Calculated properties

ordered In$_{0.5}$Ga$_{0.5}$N in Pmn2$_{1}$ by LDA → volume 13.1 Å³/atom
copper(I) oxide (Cu$_{2}$O) in Pn$\bar{3}$m, (111) surface plane, 7.3 Å film by PBE+U+D3(BJ) → ionization energy 4.75 eV; vs lab value: ionisation energy 5.78 eV ((111) face, 90 K, 6 eV laser photoemission)
IrNiGeSi in Pmc2$_{1}$ by PET-OMat-S (machine-learned potential) → formation energy -0.45 eV/atom
NaSbO2 in C2/c, (001) surface, 10.9 Å film by r2SCAN → mean distance to the nearest neighbour 2.049 Å, distance between the film's outermost nuclei 8.713 Å, shortest distance between two atoms 1.901 Å
(111)-oriented diamond cubic tin surface, 15.1 Å film, hydrogen-capped by LDA → work function 4.66 eV
MgSnGe$_{4}$O$_{6}$ in Pmm2 by r2SCAN → hole mass (harmonic mean over directions) 0.811 m_e
(11$\bar{2}$0)-oriented wurtzite magnesium telluride surface in P6$_{3}$mc, 20.5 Å film by HSE06 → ionization energy 6.43 eV
TiCl4 in P2/c by PBE+D3(BJ) → density 2.507 g/cm³, mean distance to the nearest neighbour 2.256 Å, lattice constant a 6.136 Å, lattice constant b 7.258 Å, lattice constant c 5.921 Å, β of the conventional cell 107.7 °; vs lab value: TiCl4 (phase not stated): density 2.06 g/cm³ (194 K, solid)
ordered PbZr$_{0.5}$Ti$_{0.5}$O$_{3}$ in I4mm, substitutional N impurity at the O site (N$_{\mathrm{O}}$) (next to 1 Zr), 1 in 18 by r2SCAN → lattice constant a 5.683 Å, lattice constant c 8.427 Å, mean distance from the doped site to its nearest neighbour 2.071 Å, change in volume per atom 0.322 %
chalcopyrite copper indium diselenide in I$\bar{4}$2d, substitutional Si impurity at the In site (Si$_{\mathrm{In}}$), 25% Si by PBEsol → lattice constant a 5.718 Å, lattice constant c 11.47 Å, mean distance from the doped site to its 4 nearest neighbours 2.454 Å, change in volume per atom -2.282 %
(110)-oriented ordered Sc$_{0.5}$In$_{0.5}$N surface in P4/mmm, 6.8 Å film by LDA → work function 4.17 eV
Ti$_{3}$AlO$_{6}$ in R3 by MACE-MPA-0 (machine-learned potential) → shear modulus (Hill average) 58.84 GPa, Young's modulus (Hill average) 161.3 GPa, elastic constant C11 301.3 GPa, elastic constant C12 185.2 GPa, elastic constant C13 162.6 GPa, elastic constant C33 255.7 GPa